Computed values

Calculations on tetragonal CoAg3 [I4/mmm, tetragonal] with DFT-PBEsol (remark: not the ground state; doubtful: differences from other cells or methods may come from unequal k-meshes, smearings or other settings; without LO-TO splitting) yield a highest optical phonon frequency at Γ of 203 cm-1.
Calculations on monoclinic La2GeCN4F2 [C2/m, monoclinic] with DFT-PBEsol yield a transverse sound velocity vt of the polycrystalline aggregate of 2.542 km/s and an elastic Debye temperature θD of 346.2 K.
Calculations on rhombohedral AlZr2C [R-3m, rhombohedral] with DFT (r2SCAN) yield a softest optical mode frequency at q = 0 (negative if unstable) of 174.2 cm-1.
As measured, Cu4O3 (I41/amd) has a volume of 12.09 Å³/atom (diffraction). With DFT-PBEsol, we obtain for paramelaconite (Cu4O3) (remark: doubtful) a mean atomic volume of 11.7 Å³ per atom.
Calculations on rhombohedral Mo2TaN3 [R32, rhombohedral] with DFT-PBEsol yield a polycrystalline longitudinal sound velocity of 7.515 km/s, a transverse sound velocity vt of the polycrystalline aggregate of 4.218 km/s and an elastic Debye temperature θD of 645.4 K.
With DFT (r2SCAN), we obtain for MgCuAl [I4mm] (on the lattice of MgZnAl) (remark: doubtful) a mean magnitude of the group velocity on the Fermi surface of 10.14 10⁵ m/s.
Calculations on V2RhSi2 [P4/mbm] (on the lattice of Ti2RhSi2) with HISS yield a total magnetic moment per atom of 0.63 μB/atom.
With PET-MAD-S 1.6 (machine-learned potential), we obtain for MgCd2SSe2 [P3m1] a formation enthalpy of -0.96 eV per atom.
With revPBE0, we obtain for Mg2SeTe [P3m1] (at 4.5 GPa) a theoretical direct band gap of 3.592 eV.
With DFT (LDA), we obtain for TiNbSiC [P63mc] a density of states within about 0.2 eV of the Fermi energy of 0.415 states/eV per atom.
With HSE06+BSE, we obtain for BaGeF4 [Amm2] a ground-state direct-exciton binding energy of 1.710 eV, an E_opt (first bright exciton) of 4.205 eV and a refractive index at 589 nm including excitonic effects of 1.784.
Calculations on ilmenite-type ZnGeO3 [R-3] (+1.2% biaxial strain in the (0001) plane) with DFT (r2SCAN) yield a perpendicular strain ε⊥ along the (0001) normal of -0.859 %.
Calculations on tetragonal CdCaK2Sb2 [P-4m2, tetragonal] (+2.4% strain along the [100] axis, no transverse cell relaxation) with DFT-PBEsol (remark: without LO-TO splitting) yield a highest optical phonon frequency at Γ of 206 cm-1.
With DFT-PBEsol, we obtain for orthorhombic InB3Sb2As2 [Amm2, orthorhombic] ((001) plane strained biaxially by -4.5%) (remark: without LO-TO splitting) a highest optical phonon frequency at Γ of 609 cm-1.
Calculations on tetragonal Pd3NiPt4Si4 [I-42m, tetragonal] with DFT-PBEsol yield a bulk modulus of 217 GPa.
With hybrid DFT (HSE06), we obtain for tetragonal FeTa3 [P4/mmm, tetragonal] a softest optical mode frequency at q = 0 (negative if unstable) of 105.3 cm-1.
With hybrid DFT (HSE06), we obtain for YScCu2 [P4/mmm] a softest optical mode frequency at q = 0 (negative if unstable) of 101.4 cm-1.
With DFT (r2SCAN), we obtain for tetragonal Co2RuNb [P4/mmm, tetragonal] (under +4.5% shear between [001] and [110]) a softest optical mode frequency at q = 0 (negative if unstable) of 159.6 cm-1.
With HSE12s+SOC, we obtain for rhombohedral TlRbSe [R3m, rhombohedral] an elastic Debye temperature θD of 112.0 K.
Calculations on rhombohedral SmKSe2 [R-3m, rhombohedral] (under an applied pressure of 1.5 GPa) with hybrid DFT (HSE06) yield a theoretical energy band gap of 0.00 eV.
With DFT-PBEsol, we obtain for rhombohedral ordered Sn0.2Ge0.8S0.2Se0.8 [R3m, rhombohedral] (-3% [0001] uniaxial strain) (remark: doubtful: it relaxed to a cell whose proportions differ from the given one's by over 8%) an energy relative to the unstrained structure of 2.874 meV/atom and a uniaxial stress (tension positive) of -1.410 GPa.
Calculations on HgZn3Te4 [Pmm2] with PET-OMAD-S (machine-learned potential) yield a formation enthalpy of -0.33 eV per atom.
Calculations on tetragonal CuAuCa4 [I422, tetragonal] ((001) plane strained biaxially by -2%) with DFT-PBEsol yield a density of states within about 0.2 eV of the Fermi energy of 0.719 states/eV per atom, an energy relative to the unstrained structure of 5.432 meV/atom and a mean in-plane stress σ∥ (positive = tensile) of -1.585 GPa.
With rVV10, we obtain for hexagonal YHBr2 [P63/mmc, hexagonal] a mh* (harmonic average over directions) of 1.215 m_0, a Hill shear modulus of 18.07 GPa, a Young's modulus (Voigt–Reuss–Hill average) of 45.48 GPa, a C11 of 96.26 GPa and a C12 of 25.66 GPa.
Calculations on cubic ordered Sr0.5Ca0.5In2O4 [F-43m, cubic] with BLYP yield an electron effective mass m* of 0.31 m_0.
With DFT (r2SCAN), we obtain for Zn3CdS4 [Amm2] (remark: without LO-TO splitting) a highest optical phonon frequency at Γ of 350 cm-1.
Calculations on orthorhombic Al2Cd2O5 [Ima2, orthorhombic] with DD-r2SCANH yield a theoretical energy band gap of 3.71 eV.
When ZnGeP2 (chalcopyrite, I-42d) is measured, the density is 4.175 g/cm³. With DFT (r2SCAN), we obtain for ZnGeP2 [Pna21] a ρ of 4.169 g/cc, a mean nearest-neighbour (NN) spacing of 2.330 angstrom, a unit-cell edge length a of 6.588 angstrom, a unit cell dimension b of 7.670 angstrom, a cell length c of 6.305 angstrom and a ⟨d⟩ from the P site to its 4 NNs of 2.348 angstrom.
Experimentally, GaCuTe2 (I-42d) has a band gap of 1.23 eV (chalcopyrite). With HSE12, we obtain for chalcopyrite GaCuTe2 a theoretical energy band gap of 1.62 eV.
With DFT-PBEsol, we obtain for trigonal SnSi5 [P3m1, trigonal] a formation enthalpy of 0.10 eV per atom.
With TM, we obtain for monoclinic VSCl [C2/m, monoclinic] a density of states within about 0.2 eV of the Fermi energy of 0.434 states/eV per atom, a degree of spin polarisation around EF of -46.42 % and a maximum spin magnetic moment on a single atom of 0.522 μB.
Calculations on rhombohedral Ir3Sc4 [R-3m, rhombohedral] with DFT (r2SCAN) yield a formation enthalpy of -1.01 eV per atom.